Computed values

1. SrBiVO$_{5}$ (space group No. 2): r2SCAN+rVV10 mean atomic volume 15.3 Å³/atom
2. Sc$_{4}$CoNi$_{2}$ (space group No. 139): r²SCAN mean atomic volume 17.0 Å³/atom
3. ErTa$_{3}$O$_{9}$ (space group No. 11): r²SCAN mean atomic volume 11.6 Å³/atom
4. niobium monophosphide (NbP) (space group No. 225): r²SCAN mean atomic volume 16.2 Å³/atom
5. AgIn15Se16S8 (space group P1): r2SCAN+rVV10 mean atomic volume 32.3 Å³/atom
6. ScInS$_{3}$ (space group No. 109): r²SCAN mean atomic volume 23.4 Å³/atom
7. MnFe$_{4}$Si$_{3}$ (space group No. 63): r²SCAN mean atomic volume 11.7 Å³/atom
8. rhombohedral diantimony triselenide: r2SCAN+rVV10 mean atomic volume 27.2 Å³/atom; vs experiment: Sb2Se3 (Pnma): volume 27.09 Å³/atom (diffraction)
9. triuranium pentasilicide (U$_{3}$Si$_{5}$) (space group No. 189), no spin: r²SCAN mean atomic volume 17.9 Å³/atom
10. copper niobium selenide (Cu$_{3}$NbSe$_{4}$) (space group No. 121): r²SCAN mean atomic volume 21.8 Å³/atom
11. La$_{8}$Ga$_{2}$Ti$_{2}$O$_{19}$ (space group No. 2): r²SCAN mean atomic volume 15.9 Å³/atom
12. ordered Hf$_{0.25}$Zr$_{0.75}$ (space group No. 194): r2SCAN+rVV10 mean atomic volume 23.0 Å³/atom
13. Ga$_{2}$SnTe (space group No. 122): HSE mean atomic volume 30.1 Å³/atom
14. HfSeI (space group No. 131): r2SCAN+rVV10 mean atomic volume 27.2 Å³/atom
15. Rh$_{2}$In$_{3}$ (space group No. 164): r²SCAN mean atomic volume 19.2 Å³/atom
16. ScCo$_{2}$GeC (space group No. 63): r²SCAN mean atomic volume 12.5 Å³/atom
17. LiNiN (space group P4/mmm): r²SCAN mean atomic volume 10.9 Å³/atom
18. perovskite DyVO$_{3}$: r2SCAN+U mean atomic volume 11.2 Å³/atom
19. Pd$_{8}$Ge (space group No. 139): r²SCAN mean atomic volume 14.8 Å³/atom
20. MgAg$_{5}$ (space group No. 189): r²SCAN mean atomic volume 17.4 Å³/atom
21. Ba7SnNb4V4O24 (space group C2): HSE mean atomic volume 13.1 Å³/atom
22. LiZr$_{3}$In$_{4}$ (space group No. 123): r2SCAN+rVV10 mean atomic volume 20.7 Å³/atom
23. BaHCl (space group P4/nmm): r²SCAN mean atomic volume 23.4 Å³/atom; vs experiment: volume 23.32 Å³/atom (diffraction)
24. Ho$_{2}$Ir$_{2}$Si (space group No. 71): r²SCAN mean atomic volume 19.3 Å³/atom